{"formula": "Ca₂PtAu", "sg": "P2₁/m", "xc": "r2SCAN+SOC", "N(E) within ~0.2 eV of E_F [states/eV per atom]": 0.347}
{"formula": "Hf₃ZrIn₃", "sg": "P6₃/m", "xc": "optB88-vdW", "calculated bandgap [eV]": 0.00}
{"formula": "Ga₄AlPSb₄", "sg": "R3m", "xc": "LDA", "remark": "doubtful: it includes the strain energy of another functional's geometry", "formation enthalpy [eV atom⁻¹]": -0.17}
{"formula": "Ti3Pt", "sg": "Pm-3n", "case": "Ir substituting for Pt, 25% Ir", "xc": "r2SCAN+SOC", "N(E) within ~0.4 eV of E_F [states/eV per atom]": 1.191}
{"formula": "Na₂ScSbSe₂S₂", "sg": "P2/m", "xc": "SG4", "incompressibility [GPa]": 46}
{"formula": "Cs₂PoCl₂Br₄(101) surface", "sg": "I4/mmm", "case": "12.5 Å thick film", "xc": "HISS+SOC", "valence band maximum below the vacuum level [eV]": 7.12}
{"formula": "KCdCO₃F", "sg": "P6̄c2", "case": "neutral V_O, 42-atom supercell", "measured": "undoped KCdCO3F (P-6m2): optical gap 5.46 eV (powder, UV-vis diffuse reflectance)", "xc": "MVS", "calculated widest gap in the density of states around E_F [eV]": 3.197, "calculated energy separation between the highest filled and lowest empty states [eV]": 3.197}
{"formula": "Ca3Mg4", "sg": "P63/m", "case": "(0001) surface, 10.9 Å film", "xc": "rMS-RPBEl", "remark": "doubtful: it includes the strain energy of another functional's geometry", "surface energy γ [J m-2]": 0.50}
{"formula": "MgZn₄S₄Te(112̄0) surface", "sg": "R3m", "case": "7.9 Å thick film", "xc": "LDA", "calculated bandgap [eV]": 1.88}
{"formula": "HfAuIn", "sg": "P-6m2", "case": "(11-20) surface, 4.7 Å film", "xc": "r2SCAN+rVV10", "remark": "doubtful", "N(E) within ~0.2 eV of E_F [states/eV per atom]": 0.912}
{"formula": "TiMoCN", "sg": "P3̄m1", "case": "Sn_Ti (next to 6 N), 1 out of 8", "xc": "PET-MAD-S 1.6 (machine-learned potential)", "substitutional energy [eV]": 6.22}
{"formula": "IrGe₂", "sg": "C2/m", "case": "neutral V_Ir, 36-atom supercell", "xc": "BEEF-vdW", "N(E) within ~0.4 eV of E_F [states/eV per atom]": 0.355}
{"formula": "Ba₂P", "sg": "Cmce", "case": "Sr_Ba, 1 out of 16", "xc": "PBEsol", "N(E) within ~0.4 eV of E_F [states/eV per atom]": 0.686}
{"formula": "Nb8AsP7", "sg": "P1", "case": "neutral P-on-Nb antisite (site 5 of 5), 32-atom cell", "xc": "PBEsol", "mean outward NN displacement Δr around the defect [angstrom]": 0.002, "largest displacement of a host atom [angstrom]": 0.103}
{"formula": "NaErCl4", "sg": "P2/c", "case": "(001) surface, 10.2 Å film", "xc": "MACE-MPA-0 (machine-learned potential)", "surface energy γ [J m-2]": 0.28}
{"formula": "PH4Br", "sg": "P4/nmm", "case": "sheet, 2 layers", "xc": "r2SCAN+D3(BJ)", "valence band maximum below the vacuum level [eV]": 7.36}
{"formula": "Y₂GeAs", "case": "(010)-oriented film, ≈11-Å-thick layer, indices in the ordered crystal's lattice basis", "xc": "optB86b-vdW", "N(E) within ~0.2 eV of E_F [states/eV per atom]": 0.479}
{"formula": "NbIrNi₄", "sg": "F4̄3m", "case": "neutral Nb_Ir, supercell size: 24 atoms, reference: pure elements", "xc": "MACE-MPA-0 (machine-learned potential)", "formation energy E_f [eV]": 0.27}
{"formula": "SrPt₂CuGa", "sg": "I4̄m2", "case": "Ag_Cu, 1 out of 5", "xc": "PBEsol", "N(E) within ~0.4 eV of E_F [states/eV per atom]": 0.425}
{"formula": "RbEuS₂", "sg": "R3̄m", "xc": "rMS-RPBEl", "N(E) within ~0.4 eV of E_F [states/eV per atom]": 1.007, "spin polarization around the Fermi energy [%]": 98.37, "maximum local spin moment [μ_B]": 6.223}
{"formula": "Au₄Cu₄Ge", "sg": "I4/mmm", "case": "In_Au, 1 out of 12", "xc": "r2SCAN+rVV10+SOC", "N(E) within ~0.4 eV of E_F [states/eV per atom]": 0.295}
{"formula": "CoPt₅Cu₄", "sg": "P4/mmm", "xc": "PBEsol", "N(E) within ~0.2 eV of E_F [states/eV per atom]": 0.890, "spin polarization around the Fermi energy [%]": -19.30, "polycrystalline shear modulus in the Voigt-Reuss-Hill approximation [GPa]": 82.91, "VRH Young's modulus [GPa]": 222.2, "C11 [GPa]": 380.1, "C12 [GPa]": 140.1}
{"formula": "Sr₃Ga₂O₆(101) surface", "sg": "I4/mmm", "case": "7.6 Å thick film", "xc": "MS1", "remark": "doubtful: it includes the strain energy of another functional's geometry", "surface energy γ [J m-2]": 0.78}
{"formula": "Rh₂In₂Sn", "sg": "P3̄m1", "xc": "PET-OMAD-S (machine-learned potential)", "remark": "without LO-TO splitting", "highest Γ-point phonon frequency [1/cm]": 194}